Computed values

Task: estimate the HSE06 result for SrAg$_{6}$F$_{8}$ (R$\bar{3}$) (uniaxial strain ε = +3% along [1$\bar{1}$00]).
Answer: computed smallest direct gap 2.444 eV

Task: estimate the r2SCAN50 result for Al$_{4}$P$_{2}$AsSb (R3m) ((0001) biaxial strain, ε = +1.5%).
Answer: computed smallest direct gap 3.563 eV

Q: What does PBEsol give for Mg$_{5}$ZnO$_{6}$ (P$\bar{6}$m2) ((11$\bar{2}$0) biaxial strain, ε = +2%)?
A: The computed smallest direct gap is 2.647 eV.

Q: What does HISS give for Sn$_{2}$PtS$_{3}$Se$_{3}$ (P3m1) (uniaxial strain ε = +1.2% along [0001])?
A: The computed smallest direct gap is 2.115 eV.

Task: estimate the HSE12 result for AlBN$_{2}$ (Cm) (biaxially strained by +1% in the (010) plane, cell otherwise fixed).
Answer: computed smallest direct gap 4.353 eV

Q: What does DD-RSH-CAM give for MgScNO (P4/mmm)?
A: The computed smallest direct gap is 2.353 eV.

Measurements on unstrained MgGeO3 (Pbca) find an optical gap of 5.68 eV (polycrystal, 295 K, diffuse reflectance).
Task: estimate the HSE12 result for post-perovskite MgGeO$_{3}$ (Cmcm) ((100) biaxial strain, ε = +1%).
Answer: computed smallest direct gap 5.149 eV

Q: What does HISS give for NaMgAsO$_{4}$ (I$\bar{4}$) (under 5 GPa)?
A: The computed smallest direct gap is 7.507 eV.

Task: estimate the HSE06 result for KNaO (Cmce).
Answer: computed smallest direct gap 2.564 eV

Measurements on InS (β, orthorhombic) find a smallest direct gap of 2.58 eV.
Q: What does HSE06+D3(BJ) give for InS (R$\bar{3}$m)?
A: The computed smallest direct gap is 1.642 eV.

Q: What does HSE06 give for CN (Pnnm) ((010) biaxial strain, ε = -4.5%)?
A: The computed smallest direct gap is 6.550 eV, the energy relative to the unstrained cell is 89.22 meV/atom and the mean in-plane stress, positive in tension is -55.24 GPa.

Q: What does HSE06 give for BaRhO6I (P312) (+4.5% shear strain between [11-20] and [0001])?
A: The computed smallest direct gap is 3.578 eV.

Experiment gives CuBS2 (I-42d) an optical gap of 3.61 eV (at an unstated temperature, by diffuse reflectance, on a powder).
Q: What does HISS give for CuBS$_{2}$ (I$\bar{4}$2d) (uniaxial strain ε = +1% along [110])?
A: The computed smallest direct gap is 3.188 eV.

Task: estimate the PBEsol result for Tl$_{2}$SeI$_{4}$ (I4/mmm).
Answer: computed smallest direct gap 1.259 eV

Task: estimate the HISS result for Zn3TeS2 (I212121) (+3% biaxial strain in the (001) plane).
Answer: computed smallest direct gap 2.180 eV

In the lab, CsIO3 (R3m) shows a band gap of 4.2 eV (powder).
Q: What does AM05 give for CsIO3 (R3m)?
A: The computed smallest direct gap is 3.122 eV.

Q: What does HSE06 give for KLi$_{2}$As (R3m)?
A: The computed smallest direct gap is 0.917 eV.

Q: What does DSH give for ordered Cd$_{0.6}$Zn$_{0.4}$S (R3m)?
A: The computed smallest direct gap is 2.791 eV.

Task: estimate the PBE0 result for BaSr$_{2}$S$_{3}$ (P$\bar{3}$m1).
Answer: computed smallest direct gap 4.337 eV

Measurements on unstrained MgSe (zincblende, F-43m) find a band gap of 4.0 eV.
Task: estimate the HSE06 result for rock-salt MgSe (Fm$\bar{3}$m) ((001) biaxial strain, ε = -3%).
Answer: computed smallest direct gap 3.720 eV

Q: What does HSE06 give for Ga$_{3}$NPAs (Imm2) (using the Al$_{3}$NPAs cell parameters)?
A: The computed smallest direct gap is 0.756 eV.

Task: estimate the revPBE0 result for CaSbNO$_{2}$ (Ima2).
Answer: computed smallest direct gap 2.699 eV

Q: What does r2SCAN give for Mg$_{2}$Hg$_{3}$Zn$_{3}$Se$_{8}$ (P3m1) (using the Mg$_{2}$Hg$_{3}$Zn$_{3}$S$_{8}$ cell parameters)?
A: The computed smallest direct gap is 0.555 eV.

Q: What does HSE06+D3(BJ) give for BaBi2O4 (C2/m) (+2.4% biaxial strain in the (100) plane)?
A: The computed smallest direct gap is 3.665 eV, the energy relative to the unstrained cell is 5.397 meV/atom and the mean in-plane stress, positive in tension is 1.895 GPa.

Q: What does PBEsol give for NaAg3ZrSe4 (P-43m) (+2% biaxial strain in the (111) plane, other dimensions held)?
A: The computed smallest direct gap is 1.501 eV.

Q: What does HSE06 give for La$_{4}$Se$_{3}$SCl$_{4}$ (Pm) ((001) biaxial strain, ε = +2.4%)?
A: The computed smallest direct gap is 2.223 eV.

Task: estimate the PBEsol+D3(BJ) result for CdBeZn$_{2}$S$_{4}$ (P3m1) (shear strain of +2.25% between the [1$\bar{1}$00] and [0001] directions).
Answer: computed smallest direct gap 1.829 eV

Q: What does DD-r2SCANH give for InNbO$_{4}$ (Pnc2) ((001) biaxial strain, ε = -1.2%)?
A: The computed smallest direct gap is 5.792 eV.

Task: estimate the SOGGA11-X result for Li$_{3}$PS$_{4}$ (I$\bar{4}$3m).
Answer: computed smallest direct gap 4.953 eV

Q: What does GW (G₀W₀@PBEsol) give for Sr$_{2}$CdPbTe$_{4}$ (P2/m)?
A: The computed smallest direct gap is 1.728 eV.

Task: estimate the HSE06 result for GaAlB$_{2}$N$_{4}$ (R3m).
Answer: computed smallest direct gap 5.037 eV

Task: estimate the HSE06 result for In2Al3GaAs4P2 (Cm) (at 1 GPa).
Answer: computed smallest direct gap 1.457 eV